We ran HSE12 on Cu2Ni5Ti [I4/mmm] (-1.6% (001) biaxial strain) and found that its calculated band gap is 0.00 eV.
We ran OFR2 on Al3Au2Pt [P4/mmm] and found that its calculated band gap is 0.00 eV.
We ran LDA on Al3NiRh [P3m1] and found that its calculated band gap is 0.00 eV.
When ordered Ba0.5Ca0.5Zn2As2 [Cmmm] is calculated with HSE06, the calculated band gap is 0.69 eV.
We ran PBEsol+SOC on CoCrF6 [R-3] and found that its calculated band gap is 0.00 eV.
We ran optB88-vdW on Ge5H10N2Te2 [C2/c] (6 GPa) and found that its calculated band gap is 1.78 eV.
When BaPdS2 [Cmcm] (-1% (001) biaxial strain) is calculated with PBE0, the calculated band gap is 2.24 eV.
We ran BEEF-vdW on ordered SnW0.5Mo0.5Se4 [P3m1] (sheared by +2.25% between the [0001] and [1-100] axes) and found that its calculated band gap is 0.00 eV.
When 1T-niobium(IV) sulfide is calculated with HLE17, the calculated band gap is 0.00 eV. Experimentally, NbS2 (P63/mmc) has a band gap of 0 eV (a metal, no gap).
We ran vdW-DF3-opt1 on PdS2Se2W [P-3m1] and found that its calculated band gap is 0.00 eV.
When ordered Sc0.25Al0.75N [P-43m] is calculated with RS-DDH, the calculated band gap is 4.73 eV.
We ran r2SCAN on AgAl2LiTe4 [I-4] and found that its calculated band gap is 2.36 eV.
We ran PBEsol on Bi2IInS4 [C2/m] (-1.5% (001) biaxial strain) and found that its calculated band gap is 1.44 eV.
We ran r2SCAN+D3(BJ) on Pt2S6V [P-3m1] and found that its calculated band gap is 0.00 eV.
When Ga2SnGeO7 [Cm] (on the lattice of In2SnGeO7) is calculated with HSE06, the calculated band gap is 2.75 eV.
We ran DD-RSH-CAM on BiH56I9N4Si24 [P-1] and found that its calculated band gap is 4.08 eV.
We ran SOGGA on MnAlGe [Pmmn] (spins up-down-up-down) and found that its calculated band gap is 0.00 eV. In the lab, MnAlGe (P4/nmm) shows a band gap of 0 eV (metallic, no gap).
We ran RS-DDH on B2PbTe4 [I422] and found that its calculated band gap is 1.05 eV.
When As10Te3 [R-3m] (at 3 GPa) is calculated with rev-vdW-DF2, the calculated band gap is 0.00 eV.
We ran HSE06 on InBi (indium monobismuthide) [P-6m2] (under uniaxial strain of +2% in the [0001] direction, other dimensions fixed) (remark: doubtful: it relaxed to a cell whose proportions differ from the given one's by over 8%) and found that its calculated band gap is 0.00 eV.
We ran PBEsol on VGe2 (vanadium digermanide) [I4/mmm] and found that its calculated band gap is 0.00 eV.
We ran HSE06 on Y4Ni2ZnGa [R-3m] and found that its calculated band gap is 0.00 eV.
When CdSeTe2Zn2 [P3m1] is calculated with HSE06, the calculated band gap is 1.02 eV.
When ScZn4Zr [P63mc] (with the lattice vectors of ScAgZn4) is calculated with HSE06, the calculated band gap is 0.00 eV.